We ran r2SCAN on LaRh (Cmcm) and found that its formation energy from the elements is -0.76 eV/atom. In the lab, it shows a formation enthalpy of -113 kJ/mol (298 K, high temperature calorimetry). When zircon-type LuPO4 (I41/amd) is calculated with LAK, the formation energy from the elements is -3.27 eV/atom. In experiments on it, the formation enthalpy is -1956 kJ/mol (powder, 298.15 K, oxide-melt solution calorimetry). When cubic iron disulfide is calculated with PBE0, the formation energy from the elements is -0.45 eV/atom. Experiment gives it a formation enthalpy of -177.9 kJ/mol (298 K). We ran PBE0 on pyrite-type osmium ditelluride and found that its formation energy from the elements is -0.28 eV/atom. When L21 GeRu2V is calculated with r2SCAN, the formation energy from the elements is -0.42 eV/atom. We ran PET-OMATPES (a learned potential that was trained on r2SCAN), at its own relaxed structure and not DFT's on Zr2Ga (I4/mcm) and found that its formation energy from the elements is -0.53 eV/atom. As measured, it has a formation enthalpy of -160 kJ/mol (give or take 0.022, by direct synthesis calorimetry). When Fe3Al2Si4 (Cmcm) is calculated with HSEsol, the formation energy from the elements is -0.11 eV/atom. When zinc-blende manganese sulfide is calculated with PBE0, the formation energy from the elements is -1.23 eV/atom. When it is measured, the formation enthalpy is -47.6 kcal/mol, or -1.03 eV/atom (β, sphalerite, 298 K). We ran optB86b-vdW on BaMn2P2 (I4/mmm) and found that its formation energy from the elements is -0.83 eV/atom. When bertrandite (Be4H2O9Si2) is calculated with optB86b-vdW, the formation energy from the elements is -2.60 eV/atom. We ran HSE06+D3 on YB4 (P4/mbm) and found that its formation energy from the elements is -0.70 eV/atom. Experiment gives it a formation enthalpy of -261.7 kJ/mol, or -0.5425 eV/atom (UB4 type, 298 K, reaction calorimetry with Pt). We ran PET-OMat (a learned potential that was trained on PBE), at its own relaxed structure and not DFT's on Ni2B (I4/mcm) and found that its formation energy from the elements is -0.28 eV/atom. Experimentally, Ni2B (I4/mcm) has a formation enthalpy of -63.8 kJ/mol (tetragonal, 298 K). We ran BLYP on Na2ZnGe2Se6 (I4/mcm) and found that its formation energy from the elements is -0.64 eV/atom. When delta-TiH2 (Fm-3m) is calculated with r2SCAN, the formation energy from the elements is -0.54 eV/atom. Measurements on it find a formation enthalpy of -144.4 kJ/mol (powder, experimental value quoted from a compilation). We ran PET-OMat (a learned potential that was trained on PBE), at its own relaxed structure and not DFT's on zinc-blende ZnS and found that its formation energy from the elements is -0.81 eV/atom. As measured, it has a formation enthalpy of -206 kJ/mol (zincblende, 298.15 K). We ran PBE on NbSe3 (P21/m) and found that its formation energy from the elements is -0.68 eV/atom. We ran PET-MAD (a learned potential that was trained on r2SCAN), at its own relaxed structure and not DFT's on AuCu3-type LaPd3 and found that its formation energy from the elements is -0.85 eV/atom. When Heusler Rh2CuSn (Fm-3m) is calculated with HSE06, corrected for spin-orbit coupling, the formation energy from the elements is -0.54 eV/atom. When seligmannite AsCuPbS3 is calculated with HSE06, corrected for spin-orbit coupling, the formation energy from the elements is -0.34 eV/atom. When eskolaite (chromia) is calculated with RPBE, the formation energy from the elements is -1.84 eV/atom. As measured, it has a formation enthalpy of -2.34 eV/atom (298 K). When Ni12P7Yb2 (P-6) is calculated with r2SCAN, corrected for spin-orbit coupling, the formation energy from the elements is -0.78 eV/atom. When tetragonal BiOBr (P4/nmm) is calculated with LAK, the formation energy from the elements is -1.22 eV/atom. Experiment gives it a formation enthalpy of -297 kJ/mol. When CaMg2 (P63/mmc) is calculated with r2SCAN-L, the formation energy from the elements is -0.14 eV/atom. As measured, it has a formation enthalpy of -39.4 kJ/mol, or -0.136 eV/atom (Laves phase, 298 K, acid solution calorimetry). We ran rev-vdW-DF2 on hexagonal dinickel phosphide and found that its formation energy from the elements is -0.48 eV/atom. Experimentally, it has a formation enthalpy of -44 kcal/mol, or -0.636 eV/atom (298 K).